First-principles data

Compound & Space group & Case & Functional & Remark & Result & experiment \\
\hline
NiPS3 & C2/m & - & vdW-DF-cx & - & volume 17.8 Å³/atom & - \\
wolframite-type FeO$_{4}$W & - & - & PBE0 & - & theoretical band gap 3.17 eV & - \\
cubic Cr$_{2}$HgS$_{4}$ & Fd-3m, No. 227 & - & r2SCANh & - & lattice constant a 10.289 Å & a = 10.206 Å (spinel) \\
vacancy-ordered double perovskite Cs$_{2}$I$_{6}$Sn & - & - & DFT (r2SCAN) & - & lattice constant a 11.840 Å & a = 11.67 Å \\
orthorhombic Nd$_{2}$Te$_{3}$ & Pnma, No. 62 & on the r2SCAN+rVV10 structure & DD-RSH-CAM & 4f levels left out & theoretical band gap 0.34 eV & Nd2Te3 (phase not stated): band gap 0.8 eV \\
beta-Br$_{8}$Nb$_{3}$ & - & - & revTPSS & it relaxed far from the starting structure; without LO-TO splitting & highest zone-center phonon 306 cm-1 & highest zone-centre phonon 310 cm⁻¹ (300 K, polarized Raman scattering) \\
rock-salt LaS & Fm-3m & - & r2SCANh & - & bulk modulus 87 GPa & bulk modulus 89 GPa (powder, synchrotron X-ray diffraction in a diamond anvil cell) \\
rhombohedral CCoO$_{3}$ & R-3c, No. 167 & - & DFT (r2SCAN) & - & formation energy -1.39 eV/atom & formation enthalpy -170.8 kcal/mol (sphaerocobaltite, 298 K) \\
monoclinic Ga$_{4}$S$_{7}$Sn & Pc, No. 7 & on the r2SCAN structure & hybrid DFT (HSE06) & - & theoretical least direct gap 3.45 eV & band gap 3.1 eV \\
rhombohedral Ni$_{3}$S$_{2}$ & R32, No. 155 & - & vdW-DF-cx & - & longitudinal speed of sound 6.04 km/s; transverse speed of sound 3.13 km/s; Debye temperature 441 K & - \\
cubic BeTe & F-43m, No. 216 & - & DFT (LDA) & - & static dielectric constant 8.4 & - \\
1T-Se$_{2}$Ti & - & - & r2SCAN0 & - & lattice constant a 3.563 Å; lattice constant c 6.354 Å & a = 3.537, c = 6 Å (C6 (CdI2 type), 298 K) \\
Pt & - & - & rVV10 & - & volume 16.2 Å³/atom & volume 15.09 Å³/atom (diffraction) \\
monoclinic EuKPSe$_{4}$ & P2$_{1}$/m, No. 11 & - & DFT-PBE & - & volume 30.6 Å³/atom & volume 29.30 Å³/atom (173 K, diffraction) \\
tetragonal RhTi & P4/mmm, No. 123 & - & DFT (LDA) & - & lattice constant a 2.894 Å; lattice constant c 3.357 Å & a = 4.173 Å (CuAu type) \\
Mn3Al2Si3O12 & Ia-3d & - & PBE0 & - & elastic constant C33 304 GPa; elastic constant C44 91.8 GPa; elastic constant C66 91.8 GPa & C44 95.2 GPa (spessartite, garnet, single crystal, 298 K, 95 mol% spessartite) \\
monazite SmPO$_{4}$ & - & - & PBE+D3 & of the electrons alone, at long wavelengths & refractive index 1.88; birefringence 0.0757 & - \\
ZrGeO4 & I41/a & - & revPBE+D3 & - & lattice constant a 4.890 Å; lattice constant c 10.614 Å & a = 4.866, c = 10.55 Å \\
cubic HfRh & Pm-3m, No. 221 & - & optB86b-vdW & - & lattice constant a 3.245 Å & a = 3.227 Å (experimental value quoted from Pearson's Handbook) \\
Gd3Ga5O12 & Ia-3d & - & optB88-vdW & - & lattice constant a 12.471 Å & a = 12.376 Å (garnet, high-purity stoichiometric) \\
α-B$_{4}$Na$_{2}$O$_{7}$ & P-1, No. 2 & - & DFT (r2SCAN) & - & theoretical least direct gap 5.30 eV & - \\
orthorhombic KO$_{3}$V & Pbcm, No. 57 & - & revPBE+D3 & of the electrons alone, at long wavelengths & refractive index 1.80; birefringence 0.159 & refractive index 1.72 (at 589 nm, least principal value), size of the birefringence 0.142 \\
hexagonal B$_{2}$Nb & - & - & BEEF-vdW & - & formation energy -0.73 eV/atom & formation enthalpy -59 kcal/mol, or -0.853 eV/atom (298 K) \\
orthorhombic C$_{3}$Cr$_{7}$ & Pnma, No. 62 & - & optB86b-vdW & - & magnetic moment 0.00 μB/atom & - \\